Calculations on Sn2PtSe3S3 (P1) with OFR2 yield a theoretical E_gap of 1.20 eV.

Calculations on orthorhombic Zr2TaRu6Al3 intermetallic (Cmmm) with hybrid DFT (HSE06) yield a theoretical E_gap of 0.00 eV.

With hybrid DFT (HSE06), we obtain for monoclinic PbHg3Se2Te2 (Cm) a theoretical E_gap of 0.75 eV.

Calculations on tetragonal Ag3Al5 intermetallic (P4mm) with hybrid DFT (HSE06) yield a theoretical E_gap of 0.00 eV.

With rVV10, we obtain for triclinic Al4Te3SeAt4 (P1) a theoretical E_gap of 0.95 eV.

With WC, we obtain for rhombohedral Sb2Te3 (R-3m) (remark: doubtful: the gap is so narrow that the bands may be crossed or inverted) a theoretical E_gap of 0.09 eV. As measured, Sb2Te3 (R-3m) has a band gap of 0.3 eV (tetradymite, 298 K).

With hybrid DFT (HSE06), we obtain for tetragonal magnesium sulfide (MgS) (P42/mnm) a theoretical E_gap of 4.50 eV.

With HISS, we obtain for tetragonal MgMn4Se2Te3 (I-4m2) a theoretical E_gap of 2.09 eV.

With DD-PBE0+SOC, we obtain for monoclinic barium strontium calcium oxide (BaSrCa2O8) (C2/m) a theoretical E_gap of 5.82 eV.

Calculations on Ti2Nb2SeS (Imma) (+3.38% shear strain between [010] and [001]) with DFT (LDA) yield a theoretical E_gap of 0.00 eV.

With DFT (r2SCAN), we obtain for trigonal thallium sodium silver selenide (TlNaAg2Se2) (P-3m1) a theoretical E_gap of 0.24 eV.

Calculations on monoclinic scandium niobium oxide (ScNbO4) (C2/m) ((001) in-plane biaxial strain of +1.6%) with hybrid DFT (HSE06) yield a theoretical E_gap of 4.82 eV. Measurements on ScNbO4 (P2/c) find an optical gap of 4.8 eV (from a fit with excitons, not a Tauc plot, at room temperature, by diffuse reflectance, on a powder).

With GW (G₀W₀@r2SCAN), we obtain for monoclinic zirconium sulfide (ZrS2) (C2/m) a theoretical E_gap of 1.88 eV. Experimentally, ZrS2 (P-3m1) has a band gap of 1.82 eV.

Calculations on rhombohedral ordered Mg0.6Hg0.4Se (R3m) with hybrid DFT (HSE06) yield a theoretical E_gap of 1.32 eV.

Calculations on lonsdaleite-type Sn ((0001) in-plane biaxial strain of -0.5%) with DFT (LDA) yield a theoretical E_gap of 0.00 eV. Measurements on unstrained Sn (α, Fd-3m) find a band gap of 0.0 eV (300 K).

Calculations on hexagonal Ta2PtAl3 intermetallic (P63/mmc) with r2SCAN+rVV10 yield a theoretical E_gap of 0.00 eV.

Calculations on TiSe2 (Pbcn) with DFT (r2SCAN) yield a theoretical E_gap of 0.20 eV. When TiSe2 (1T, normal state (1x1x1), P-3m1) is measured, the band gap is 0.08 eV (300 K, ARPES).

Calculations on Sr5Sb2OTe (P4/mmm) (on the lattice of Ba5Sb2OTe) with DFT (r2SCAN) yield a theoretical E_gap of 1.53 eV.

With hybrid DFT (HSE06), we obtain for cubic CuSn2 intermetallic (Fm-3m) (at the lattice parameters of IrSn2) a theoretical E_gap of 0.00 eV.

Calculations on tetragonal ordered Mg0.2Cd0.8Te (I-4m2) ((001) in-plane biaxial strain of -3%) with r2SCANh yield a theoretical E_gap of 1.95 eV.

Calculations on trigonal SnB2O3F2 (P31m) with DFT (r2SCAN) yield a theoretical E_gap of 5.04 eV. Measurements on it find a band gap of 5.1 eV (powder, UV-vis reflectance).

With DD-PBE0, we obtain for MgHfN2 (R-3m) (-0.5% uniaxial strain along [0001]) a theoretical E_gap of 2.09 eV.

With SCAN, we obtain for rhombohedral manganese lead oxide (MnPbO3) (R-3) a theoretical E_gap of 2.07 eV.

Calculations on TaGaP (P4/nmm) with hybrid DFT (HSE06) yield a theoretical E_gap of 0.00 eV.

With hybrid DFT (HSE06), we obtain for tetragonal calcium osmium arsenide (CaOs2As2) (I4/mmm) a theoretical E_gap of 0.00 eV.

Calculations on SrCaAl4O8 (Pm) with WC yield a theoretical E_gap of 4.84 eV.

With DFT (r2SCAN), we obtain for GdScO2 (R-3m) (on the lattice of LuScO2) a theoretical E_gap of 0.00 eV.

With HSE06+D3(BJ), we obtain for AuF2 (Cmce) (-2% uniaxial strain along [001]) a theoretical E_gap of 0.00 eV.

Calculations on rhombohedral Cs2K2BeBi2 intermetallic (R-3m) with RS-DDH yield a theoretical E_gap of 1.30 eV.

With DFT (r2SCAN), we obtain for TaNbSiC3 (P3m1) (on the lattice of TaCrSiC3) a theoretical E_gap of 0.00 eV.

Calculations on trigonal NiRhAl2 intermetallic (P3m1) with OFR2 yield a theoretical E_gap of 0.00 eV.

Calculations on trigonal NaGeP (P3m1) with hybrid DFT (HSE06) yield a theoretical E_gap of 1.15 eV.